Compound, Space group, Case, Theory, Remark, Average volume per atom [A^3/atom], observed
monoclinic Ti3Pt2Ni, P2_1/m, -, DFT (PBEsol), -, 14.7, -
rhombohedral ordered Mg0.2Zn0.8Se0.8Te0.2, R3m, -, r2SCAN meta-GGA, -, 24.6, -
In4AlN5, Cm, -1.5% biaxial strain in the (001) plane, PET-OMat-S+D3(BJ) (machine-learned potential), -, 14.3, -
tetragonal OsSn2, I4/mcm, +3% uniaxial strain along [100], PET-MAD-S 1.6 (machine-learned potential), -, 19.9, -
In5P2As3, I-4m2, -0.8% biaxial strain in the (110) plane, DFT (PBEsol), -, 26.9, -
L12 TaCo3, -, -1.5% uniaxial strain along [111], rMS-RPBEl, -, 11.6, unstrained TaCo3 (Pm-3m): volume = 12.36 Å³/atom (diffraction)
monoclinic thiourea, P2_1/c, at 4 GPa, rVV10, -, 9.8, CH4N2S (P21/c) at ambient pressure: volume = 11.88 Å³/atom (diffraction)
hexagonal YAgAl, P-62m, -, DFT (PBEsol), -, 20.7, -
trigonal ordered SnReS0.5Te3.5, P3m1, -, rVV10, -, 29.3, -
trigonal RbCrTeO6, P312, -, vdW-DF2, -, 16.7, -
trigonal cadmium oxide, P3m1, -, rev-vdW-DF2, -, 16.7, CdO (Fm-3m): volume = 12.94 Å³/atom (diffraction)
tetragonal Sc2OS2, P4/nmm, -, r2SCAN meta-GGA, -, 17.3, -
monoclinic RbInI4O12, C2, -0.5% biaxial strain in the (001) plane, DFT (PBEsol), -, 17.0, -
C28H14O6, P21/c, at 4 GPa, r2SCAN+D3(BJ), -, 8.2, C28H14O6 (P21/c) at ambient pressure: volume = 10.24 Å³/atom (diffraction)
rhombohedral Ga2AlB2N5, R3m, -, PET-MAD-S 1.6 (machine-learned potential), -, 9.0, -
cubic AgSn, Pm-3m, -, r2SCAN meta-GGA, -, 22.1, -
hexagonal Ca3Ta2O3Te4, P6_3, -, DFT (PBEsol), -, 22.4, -
monoclinic Sc6S2Se2Te5, C2/m, at 1.5 GPa, PET-OMAD-S+D3(BJ) (machine-learned potential), -, 23.5, -
Fe7Sn, I4/mmm, -3% uniaxial strain along [001], DFT (PBEsol), -, 12.0, -
Cr2ZrTi2CP4, Imm2, -, r2SCAN meta-GGA, -, 14.9, -
hexagonal sodium yttrium oxide, P6_3/mmc, at 10 GPa, DFT-LDA, -, 12.3, NaYO2 (C2/c) at ambient pressure: volume = 13.62 Å³/atom (diffraction)
tetragonal Zr4Ti4Ag3Au, I4mm, -, r2SCAN+SOC, -, 19.1, -
cubic yttrium hexaboride, Pm-3m, +2% uniaxial strain along [111], mBEEF, -, 9.8, -
monoclinic ScHf5, Cm, at 1 GPa, DFT (PBEsol), -, 21.5, -
cubic sodium uranate(V), Pm-3m, -, LDA+U, -, 15.7, NaUO3 (Pnma): volume = 14.11 Å³/atom (diffraction)
cubic tricalcium tungstate, Fm-3m, at 3 GPa, r2SCAN meta-GGA, -, 13.5, Ca3WO6 (P21/c) at ambient pressure: volume = 12.91 Å³/atom (diffraction)
cubic Fe6PtPd, Fm-3m, +1% uniaxial strain along [001], DFT (PBEsol), -, 12.4, -
monoclinic MnFe4Ni3, C2, -, DFT (PBEsol), doubtful, 10.7, -
monoclinic Y8CoAg2, C2/m, -0.75% uniaxial strain along [001], DFT (PBEsol), -, 25.4, -
tetragonal Sn3CGe2, P-4m2, +1.5% uniaxial strain along [001], r2SCAN meta-GGA, -, 24.2, -
Hf6RhGa2, P-62m, -, DFT (PBEsol), -, 19.0, -
orthorhombic Ga4CO4, Cmc2_1, -, DFT (PBEsol), -, 13.6, -